First-principles data

According to vdW-DF-cx, rocksalt titanium carbide has a heat of formation of -0.97 eV per atom. When it is measured, the formation enthalpy is -184.1 kJ/mol (298.15 K, oxygen bomb calorimetry).

According to r²SCAN, Reuss's bound, as under hydrostatic pressure, barium manganese fluoride (Cmc2₁, No. 36) has a bulk modulus of 53 GPa.

According to RPBE, cadmium telluride has a bulk modulus of 30 GPa. In the lab, it shows a bulk modulus of 44.5 GPa (zincblende).

According to BLYP, Na2Ti2As2O (I4/mmm) (remark: in its own antiferromagnetic order) has a net magnetic moment μ of 0.00 μ_B/atom.

According to DFT (PBE), barium chromate(V) (R3̄m, No. 166) has a heat of formation of -2.52 eV per atom.

At the vdW-DF3-opt2 level, KCN (Pmmn) shows an average volume per atom of 21.9 Å3/atom.

At the DFT (r2SCAN) level, cubanite (CuFe₂S₃) shows a lattice parameter a of 6.224 Å, a unit-cell edge length b of 11.027 Å and a length of lattice vector c of 6.426 Å. When it is measured, a = 6.23, b = 11.12, c = 6.46 Å (diffraction, on the paper's own axes).

At the DD-r²SCANH with spin-orbit coupling level, bismuth tantalate (Pnna, No. 52) (structure relaxed at the r²SCAN level) shows a computed bandgap of 4.72 eV. In the lab, BiTaO4 (phase not stated) shows a band gap of 2.6 eV.

At the DFT (PBEsol) level, 1T-titanium diselenide shows a heat of formation of -1.14 eV per atom.

According to DD-RSH-CAM with spin-orbit coupling, CsSc(SeO₃)₂ (Pnma, No. 62) (structure relaxed at the r²SCAN level) has a computed minimum direct band gap of 7.86 eV. Measurements on CsSc(SeO3)2 (Pnma) find an optical gap of 5.2 eV (298 K, UV-vis diffuse reflectance).

At the r²SCAN+D3 level, tetragonal uranium disilicide shows a heat of formation of -0.42 eV per atom. In experiments on it, the formation enthalpy is -131 kJ/mol (direct-reaction calorimetry).

At the revTPSS level, β-gallium oxide shows an average volume per atom of 10.7 Å3/atom. Experimentally, it has a volume of 10.44 Å³/atom (273 K, diffraction).

At the PBE+D3 level, corundum-type chromia shows an average volume per atom of 9.6 Å3/atom. In the lab, Cr2O3 (R-3c) shows a volume of 9.65 Å³/atom (diffraction).

At the revPBE level, chalcopyrite zinc germanium arsenide shows a bulk modulus of 55 GPa.

At the optB86b-vdW level, terbium manganite (Pnma, No. 62) (remark: 4f levels left out) shows a computed minimum direct band gap of 0.61 eV. When it is measured, the smallest direct gap is 1.7 eV (single crystal, 295 K, ellipsometry).

According to r²SCAN0, Sr₂Si₅N₈ (Pmn2₁, No. 31) has a computed minimum direct band gap of 5.58 eV. When it is measured, the optical gap is 4.68 eV (at an unstated temperature, by diffuse reflection, on a powder).